With r2SCAN+U, we obtain for the (100) surface of KFePtO4 (space group P2/c) (remark: may be polar) a surface energy per unit area of 1.20 J m⁻². With r2SCAN, we obtain for PtSi2 (space group Fm-3m) a net magnetic moment μ of 0.00 μB per atom. With TASK, we obtain for CaSiTeO6 (space group P-31c) a calculated TASK lowest direct band gap minus fundamental band gap of 0.16 eV. With r2SCAN, we obtain for Tl2Mg2O5 (space group P6_3/mmc) an atomic volume of 14.0 Å³ per atom. With r2SCAN, we obtain for Cs2Rh2AlAs2Te2 (space group P-4m2) an atomic volume of 29.3 Å³ per atom. With AMSET (on r2SCAN's bands), we obtain for Y2O2S (space group P63/mmc) (wavelength: 266, thickness: 1000, diameter: 30, bias: 2, gap: HSE06, bands: semilocal) a μ_n (photodiode) of 49.2 cm²/Vs and a hole mobility in the photodiode of 18.5 cm²/Vs. Calculations on YAgOTe (space group P4/nmm) with r2SCAN with the gap of HSE06, with independent particles yield a largest principal refractive index at 633 nm of 3.06. With r2SCAN, we obtain for Ta3V5N10 (space group Cmcm) a modulus of rigidity (G) of 187 GPa and an E-modulus of 459 GPa. With r2SCAN+U+rVV10, we obtain for V2O5 (space group P2_1/m) a net magnetic moment μ of 0.00 μB per atom. Calculations on LiLaSnBi (space group P4/nmm) with r2SCAN+rVV10 yield a ρ_calc of 7.12 g/cm³, a cohesive energy of 3.75 eV atom⁻¹ and a DOS(E_F) of 0.501 per eV per atom. With r2SCAN's bands fitted to HSE06's (with spin-orbit coupling), we obtain for GaRh3O6 (space group R3) (temperature: 900, bands: hse06, carriers: electrons, doping: 19) an E_g used (HSE06+SOC) of 2.88 eV. With phonons at Γ and the response to a field (r2SCAN), we obtain for Y4C3 (space group I-43d) a zero-frequency dielectric constant ε(0) given to AMSET of 81.6 and an effective polar optical phonon energy ħω_po of 38 meV. With r2SCAN, we obtain for La4SbO3SeF (space group P2) a modulus of rigidity (G) of 33 GPa and an E-modulus of 87 GPa. Calculations on Ca2ZrNbO6 (space group P21/c) with r2SCAN+rVV10 yield a majority-minus-minority spin polarisation of the current of 0.00 %, an rms electron velocity at the Fermi level of 1.35 10⁵ m/s, a minimum plasma energy ħω_p over all directions of 0.48 eV, a ρ_0λ of 231.9 10⁻¹⁶ Ω m², a ρ × λ (best axis) of 183.6 10⁻¹⁶ Ω m² and a ρλ figure of merit along the least favorable axis of 354.1 10⁻¹⁶ Ω m². Calculations on wurtzite SiC with r2SCAN yield an electronic contribution to the dielectric constant of 6.59, a lowest optical phonon frequency at Γ of 271 cm^-1, a wavenumber of the highest vibrational mode at the Brillouin zone center with TO–LO splitting of 979 cm^-1 and an average polar-mode frequency ⟨ω⟩ of 791 cm^-1. In the lab, it shows an electronic permittivity of 6.51 (2H, in the basal plane). Calculations on KAgTe (space group P6_3/mmc) with HSE06 yield a calculated lowest direct bandgap of 1.42 eV. With r2SCAN, we obtain for the (131) Sc3SiSe2 surface (space group C2/c) a workfunction of 3.49 eV. Calculations on Mg3Au4Zn (space group P4/mmm) with G₀W₀@r2SCAN yield a G0W0 electron lifetime at 2 eV of 12.9 fs, an inelastic mean free path (IMFP) of 2 eV electrons from G₀W₀ of 16.8 nm, an inelastic mean free path (IMFP) of 5 eV electrons from G₀W₀ of 3.9 nm, an inelastic lifetime τ of 2 eV holes in the G0W0 approximation of 13.0 fs and a hole IMFP at 2 eV (G0W0) of 13.9 nm. With HSE06 with spin-orbit coupling where it matters, over all directions, we obtain for AsSe (space group P2_1/c) (carriers: electrons) a CBM effective mass of 0.37 m_0. Calculations on LiCoPd2 (space group P-6m2) with r2SCAN yield a ρ_calc of 8.46 g/cm³, a decomposition energy (negative if stable) of 143 meV/atom, a cohesive energy of 3.74 eV atom⁻¹ and a DOS(E_F) of 0.56 per eV per atom. Calculations on GeTe2 (space group P-3m1) with r2SCAN+D4 yield an atomic volume of 27.2 Å³ per atom. With r2SCAN, we obtain for PaOs2 (space group P6_3/mmc) a ρ_calc of 18.88 g/cm³, a decomposition energy (negative if stable) of 28 meV/atom, a cohesive energy of 7.84 eV atom⁻¹ and a DOS(E_F) of 1.29 per eV per atom. Calculations on ZrTiCN (space group R3m) (spin-orbit: if heavy) with r2SCAN yield a r2SCAN square-wire resistivity ρ (w = 8 nm, T = 300 K, any SOC correction included) of 28.9 μΩ·cm. With r2SCAN, we obtain for the (010) surface of Si16BC14N (space group Pmm2) a surface energy per unit area of 3.11 J m⁻². Calculations on RbSc2F7 (space group Cmmm) with DD-RSH-CAM with spin-orbit coupling yield a calculated energy gap of 12.78 eV. With r2SCAN+U, we obtain for CrTaO4 (space group P2/m) a ρ_calc of 7.16 g/cm³ and a decomposition energy (negative if stable) of 77 meV/atom. With r2SCAN+rVV10, we obtain for Zn3CoTe4 (space group P-43m) a net magnetic moment μ of 0.00 μB per atom. With Meep, on r2SCAN with the gap of HSE06, we obtain for ScNb3O6 (space group P6322) an extinction ratio of the wire grid at 365 nm of 21.0 dB and a wire-grid polarizer transmittance at 365 nm of 70 %. With HSE06, we obtain for NiPdS3 (space group P2_1/m) a calculated lowest direct bandgap of 1.54 eV. Calculations on wurtzite MgTe with r2SCAN yield an atomic volume of 33.8 Å³ per atom. Experimentally, MgTe (P63mc) has a volume of 33.00 Å³/atom (diffraction). With r2SCAN, we obtain for the (110) ErNiZnSi2 surface (space group I-4m2) (no spin) a workfunction of 4.22 eV. With HSE06, we obtain for Ba3Ir2O9 (space group P6_3/mmc) (remark: the magnetic order is undecided) a largest local moment of 1.04 μ_B, a saturation magnetic polarisation J_s of 0.00 T and a FM stabilisation energy against the most favourable competing order of -48 meV per magnetic atom.